Task: estimate the DFT-r2SCAN result for the (10-10) surface of KPd3Hg2 (P6/mmm).
Answer: work function 2.55 eV

Task: estimate the r2SCAN+U, with HSE06's ε∞ result for GdFeO3-type YVO₃.
Answer: highest vibration at Γ, with the longitudinal shift 710 cm⁻¹

Task: estimate the DFT-r2SCAN result for a (110)-oriented tetragonal Fe₄Co₅ surface (I4/mmm, #139) (slab: large).
Answer: adsorption energy of O by r2SCAN -0.84 eV

Task: estimate the DFT-r2SCAN result for ZrAu3 (Pmmn).
Answer: density 15.49 g/cm³, energy above competing phases -20 meV/atom and states at Fermi level 0.50 per eV per atom

Q: What does DFT-r2SCAN give for hexagonal Ti₄C₃Bi (P6₃/mmc, #194)?
A: The formation energy is -0.78 eV/atom.

Q: What does DFT-r2SCAN give for Rh6Pd5 (P-1) (remark: 37% if the elements aren't told apart)?
A: The share of the equilibrium shape on its main form of face is 20 %.

Task: estimate the DFT-r2SCAN result for NaCl-type SnTe.
Answer: formation energy -0.26 eV/atom
In the lab, it shows a formation enthalpy of -61.1 kJ/mol (cubic).

Q: What does DFT-HSE06 give for triclinic NaTbP₂S₆ (P1̄, #2) (remark: 4f levels left out)?
A: The computed least direct gap is 3.61 eV and the computed band gap with spin-orbit coupling is 3.56 eV.

Q: What does r2SCAN+U+rVV10 give for trigonal ZnMnTeO₆ (P312, #149)?
A: The largest atomic moment is 2.58 μB, the magnetisation is 0.00 T and the lead of parallel spins over the best other order is -2 meV per magnetic atom.

Q: What does vdW-DF-cx give for orthorhombic BiInTe (Pnma, #62)?
A: The magnetic moment is 0.00 μB/atom.

Q: What does DFT-r2SCAN give for triclinic Bi₇CuV₈O₃₂ (P1, #1)?
A: The density is 6.39 g/cm³, the energy above competing phases is 47 meV/atom and the cohesive energy is 5.11 eV/atom.

Task: estimate the the study of doping limits (r2SCAN+rVV10, against HSE06's band edges) result for stannite-type Cu₂CdGeTe₄.
Answer: n-type doping limit below the conduction-band bottom 0.23 eV and p-type doping limit above the valence-band top -0.11 eV

Task: estimate the RPBE result for a (001)-oriented orthorhombic PdAu₂Se surface (Cmcm, #63).
Answer: surface energy 0.03 J/m2

Task: estimate the r2SCAN+D4 result for SiS (Cmc21).
Answer: shear modulus 21 GPa and Young's modulus 52 GPa

Q: What does DFT-r2SCAN give for a dilute Ru solute in orthorhombic Hf₄SiC₂ (Cmcm, #63)?
A: The heat of solution of Ru on Si's site is 0.24 eV, the heat of solution of Ru on Si's site at saturation is 1.45 eV and the change of volume by one atom of Ru on Si's site is 2.1 Å³.

Task: estimate the DFT-r2SCAN result for cubic Cu₃PSe₄ (P4̄3m, #215).
Answer: volume 20.5 Å³/atom
Experiment gives Cu3PSe4 (Pmn21) a volume of 20.39 Å³/atom (diffraction).